Calculated properties

GdPtAs (P63mc) was studied in DFT-r2SCAN, where its shear modulus equals 45 GPa and its Young's modulus equals 119 GPa. OsU (Pmma, No. 51) was studied in DFT-r2SCAN, where its shear modulus equals 72 GPa and its Young's modulus equals 195 GPa. Within DFT-r2SCAN, ordered Sr0.5Ca0.5AuGe (P-6m2, No. 187) is found to have a shear modulus of 38 GPa and a Young's modulus of 95 GPa. Within r2SCAN+rVV10, γ-iron oxyhydroxide (Cmc2_1, No. 36) is found to have a shear modulus of 49 GPa and a Young's modulus of 127 GPa. Within DFT-r2SCAN, ordered CsTa0.5Nb0.5O3 (C2/m, No. 12) is found to have a shear modulus of 24 GPa and a Young's modulus of 65 GPa. HgCs2GePo4 (I-42m, No. 121) was studied in r2SCAN+rVV10, where its shear modulus equals 6.7 GPa and its Young's modulus equals 17.8 GPa. AlNaSi (P4/nmm, No. 129) was studied in r2SCAN+rVV10, where its shear modulus equals 29 GPa and its Young's modulus equals 71 GPa. Within r2SCAN+rVV10, thallium(I) oxide (R-3m, No. 166) is found to have a shear modulus of 14 GPa and a Young's modulus of 35 GPa. Within DFT-r2SCAN, BiRh4SrAs2 (P4/mmm, No. 123) is found to have a shear modulus of 38 GPa and a Young's modulus of 101 GPa. Within DFT-r2SCAN, Mo2RuB2 (P4/mbm) is found to have a shear modulus of 160 GPa and a Young's modulus of 412 GPa. Within r2SCAN+rVV10, lithium monosilicide (I4_1/a, No. 88) is found to have a shear modulus of 41 GPa and a Young's modulus of 99 GPa. Within DFT-r2SCAN, AlVTi4Te2 (I4/mcm, No. 140) is found to have a shear modulus of 61 GPa and a Young's modulus of 156 GPa. Within DFT-r2SCAN, BiCuLaSb (P4/nmm, No. 129) is found to have a shear modulus of 18 GPa and a Young's modulus of 51 GPa. vanadium monoxide (Pmmn, No. 59) was studied in r2SCAN+U, where its shear modulus equals 105 GPa and its Young's modulus equals 264 GPa. Within DFT-r2SCAN, GaZnLa (P6_3mc, No. 186) is found to have a shear modulus of 43.6 GPa and a Young's modulus of 107 GPa. Within r2SCAN+rVV10, Ga2S3O10F4 (P1, No. 1) is found to have a shear modulus of 18.6 GPa and a Young's modulus of 47.8 GPa. Within DFT-PBE, Cu4Tm3Ge4 (Immm, No. 71) is found to have a shear modulus of 68 GPa and a Young's modulus of 167 GPa. Within DFT-r2SCAN, Mg2BaSi2 (I4/mmm, No. 139) is found to have a shear modulus of 45 GPa and a Young's modulus of 106 GPa. Within r2SCAN+rVV10, Au3K3As2 (R-3m, No. 166) is found to have a shear modulus of 11.9 GPa and a Young's modulus of 31.4 GPa. TiMgB2H2 (R3m, No. 160) was studied in DFT-PBE, where its shear modulus equals 107 GPa and its Young's modulus equals 258 GPa. Within DFT-r2SCAN, Ce2BaO4 (Fd-3m, No. 227) is found to have a shear modulus of 27 GPa and a Young's modulus of 75 GPa. LiTaFe2H6 (Fm-3m) (no spin) was studied in DFT-r2SCAN, where its shear modulus equals 57 GPa and its Young's modulus equals 154 GPa. Within DFT-r2SCAN, AuPdSb4 (P2_1/c, No. 14) is found to have a shear modulus of 37 GPa and a Young's modulus of 98 GPa. ScTaB4 (P6/mmm) was studied in DFT-r2SCAN, where its shear modulus equals 249.2 GPa and its Young's modulus equals 562 GPa. Within r2SCAN+rVV10, Na5Cu3Au2O10 (C2/m) is found to have a shear modulus of 33 GPa and a Young's modulus of 87 GPa. Within DFT-r2SCAN, Cu4KSe3 (P4/mmm, No. 123) is found to have a shear modulus of 16 GPa and a Young's modulus of 44 GPa. In the lab, it shows a shear modulus of 13 GPa (polycrystal, from ultrasonic sound velocities). Within DFT-r2SCAN, cubic K2PtBr6 (Fm-3m) is found to have a shear modulus of 8 GPa and a Young's modulus of 20 GPa. PdTl2Te2 (Pbam, No. 55) was studied in r2SCAN+rVV10, where its shear modulus equals 10.8 GPa and its Young's modulus equals 29.5 GPa. Within DFT-r2SCAN, Ti2SbP (P63/mmc) is found to have a shear modulus of 77 GPa and a Young's modulus of 190 GPa. AuPt6La2 (R-3m, No. 166) was studied in DFT-r2SCAN, where its shear modulus equals 57 GPa and its Young's modulus equals 154 GPa. W2EuKO6 (Fm-3m, No. 225) was studied in DFT-r2SCAN, where its shear modulus equals 107 GPa and its Young's modulus equals 276 GPa. silver orthoborate-II was studied in DFT-r2SCAN, where its shear modulus equals 16 GPa and its Young's modulus equals 44 GPa.